Computed values

ordered Hf$_{0.5}$Ti$_{0.5}$Au (space group No. 99), at a pressure of 10 GPa by LDA => atomic volume 16.3 Å^3/atom
Ba$_2$RuZnO$_6$ (space group No. 225), -2% strain applied along the [111] axis by HSE06 (remark: not the ground state) => magnetic moment 0.20 μB per atom
L10 VIr by GW (G0W0 from PBE) => calculated E$_g$ 0.00 eV
ordered W$_{0.25}$Mo$_{0.75}$S$_{1.5}$Te$_{0.5}$ (space group No. 156) by optB86b-vdW => calculated lowest direct bandgap 1.318 eV
CaNi$_2$P$_2$ (space group No. 139) by PET-OMat-S (machine-learned potential) => atomic volume 14.3 Å^3/atom
CrB-type YGe (space group No. 63), -3.6% strain applied along the [100] axis by AM05 (remark: doubtful) => E$_{strained}$ − E$_{unstrained}$ 11.17 meV/atom
ZrRuCoAl (space group No. 216) by PET-OMat-S (machine-learned potential) => formation enthalpy -0.62 eV per atom
CaSc$_2$O$_4$ (space group No. 227) by PBEsol (remark: without LO-TO splitting) => highest phonon wavenumber at q = 0 (without LO–TO splitting) 624 cm^-1
ordered Ag$_2$Si$_{0.5}$Ge$_{0.5}$Te$_3$ (space group No. 8) by HSE06 => calculated E$_g$ 0.00 eV
Cd2Hg2STe3 (space group P3m1) by r2SCAN => lattice constant a 4.531 Å, length of lattice vector c 14.81 Å, density ρ 6.561 g/cc, mean distance to the closest neighbouring atom 2.732 Å
Ti$_2$TaSn (space group No. 123) by PBEsol => orientation-averaged ρλ product 13.27 10⁻¹⁶ Ω m², bulk resistivity × MFP, basal plane 13.41 10⁻¹⁶ Ω m², ρλ product along [001] 12.99 10⁻¹⁶ Ω m², isotropic Poisson ratio (VRH) 0.298, polycrystalline longitudinal elastic wave velocity v$_l$ 4.922 km s⁻¹, polycrystalline transverse sound velocity 2.640 km s⁻¹
K2AuLiS2 (space group C2/m) by r2SCAN => density ρ 3.322 g/cc, mean distance to the closest neighbouring atom 2.579 Å, lattice constant a 14.95 Å, b-axis lattice constant 4.636 Å, length of lattice vector c 4.994 Å, conventional unit cell angle β 90.05 °
Ga$_4$Al$_2$As$_5$Sb (space group No. 156) by B3PW91 => calculated E$_g$ 1.06 eV
SrRuO4F (space group C2/m) by PBEsol => K$_0$ 29 GPa
FeC$_2$N$_2$S$_2$ (space group No. 2) by r2SCAN+rVV10 (remark: doubtful) => atomic volume 16.4 Å^3/atom; vs experimental value: FeC2N2S2 (C2/m): volume 16.92 Å³/atom (10 K, diffraction)
B1 BaO by r2SCAN => atomic volume 21.3 Å^3/atom